DFT results

K2CaCeF8 (I-4m2, tetragonal) by DFT (r2SCAN) -> volume 15.5 Å³/atom
Hg2WBr8 (P-1, triclinic) by r²SCAN+rVV10 -> volume 30.0 Å³/atom
La5MgS8 (I-4, tetragonal) by DFT (r2SCAN) -> volume 23.6 Å³/atom
HfTaNi4 (Imma, orthorhombic) by DFT (r2SCAN) -> volume 13.4 Å³/atom
Li2ZnGe (P63/mmc, hexagonal) by DFT (r2SCAN) -> volume 16.2 Å³/atom [lab value: Li2ZnGe (F-43m): volume 14.28 Å³/atom (diffraction)]
KTb(CO3)2 (C2/c, monoclinic) by DFT (r2SCAN) -> volume 13.1 Å³/atom
La3Ga4Si4 (C2/m, monoclinic) by DFT (r2SCAN) -> volume 21.4 Å³/atom
Rh2TaIn (I4/mmm, tetragonal) by DFT (r2SCAN) -> volume 16.0 Å³/atom
C6H8Ag5N3O11S2 (C2/m, monoclinic) by r²SCAN+rVV10 -> volume 10.7 Å³/atom [lab value: volume 11.37 Å³/atom (295 K, diffraction)]
HfTi4Nb2 (R-3m, rhombohedral) by DFT (r2SCAN) -> volume 18.4 Å³/atom
K4PaU3Se8 (R-3m) by r²SCAN+rVV10 -> volume 29.6 Å³/atom
Sc3Zr13 (Amm2, orthorhombic) by DFT (r2SCAN) -> volume 23.6 Å³/atom
scheelite-type potassium tetraoxotechnetate(VII) by DFT (r2SCAN) -> volume 16.8 Å³/atom [lab value: volume 16.99 Å³/atom (diffraction)]
Cd[B(OH)4]2·2H2O (P2/c, monoclinic) by r²SCAN+rVV10 -> volume 7.6 Å³/atom
Pd4Cu3Au2 (C2/m, monoclinic) by DFT (r2SCAN) -> volume 14.4 Å³/atom
Fe4BiAs12 (Im-3, cubic) by DFT (r2SCAN) -> volume 17.5 Å³/atom
Ca3Ni6SiB2 (R-3m, rhombohedral) by DFT (r2SCAN) -> volume 13.3 Å³/atom
Tl3CeBr6 (P21/c, monoclinic) by r²SCAN+U -> volume 37.6 Å³/atom
Sc5Pt2Au2 (Cmce, orthorhombic) by DFT (r2SCAN) -> volume 20.1 Å³/atom
RhIrGe4 (C2/c) by DFT (r2SCAN) -> volume 17.1 Å³/atom
Zr6AlSn (P4/mmm, tetragonal) by DFT (r2SCAN) -> volume 21.6 Å³/atom
Ag2AuZnGa (P21/m, monoclinic) by DFT (r2SCAN) -> volume 16.4 Å³/atom
La3O2F5 (Pnma, orthorhombic) by DFT (r2SCAN) -> volume 15.4 Å³/atom
Rb2Li2ThO4 (C2/m) by DFT (r2SCAN) -> volume 16.1 Å³/atom
HgZnTe2 (R3m, rhombohedral) by r²SCAN+rVV10 -> volume 31.3 Å³/atom
InTaF6 (P1, triclinic) by DFT (r2SCAN) -> volume 16.3 Å³/atom
Pd6AlBi (P4/mmm, tetragonal) by DFT (r2SCAN) -> volume 15.8 Å³/atom
YScNi2Ga2 (P-3m1, trigonal) by DFT (r2SCAN) -> volume 17.0 Å³/atom
ZrTi2Ru3 (P4/mmm, tetragonal) by DFT (r2SCAN) -> volume 15.4 Å³/atom
MgInGa2 (Pmmn) by DFT (r2SCAN) -> volume 20.4 Å³/atom
C8H5NO2 (P-1, triclinic) by r²SCAN+rVV10 -> volume 9.8 Å³/atom [lab value: volume 10.58 Å³/atom (296 K, diffraction)]
NbMoGaC (P63mc) by DFT (r2SCAN) -> volume 13.8 Å³/atom